DFT results

Measurements on PtO2 (P-3m1) find a band gap of 1.3 eV (film, optical). revTPSS predicts that α-PtO2 (P-3m1) has a theoretical VBM–CBM gap of 1.5 eV.
In the lab, Sn3N4 (Fd-3m) shows a band gap of 1.6 eV (powder, soft X-ray absorption and emission spectroscopy). HSE03 predicts that β-Sn$_{3}$N$_{4}$ has a theoretical VBM–CBM gap of 1.0 eV.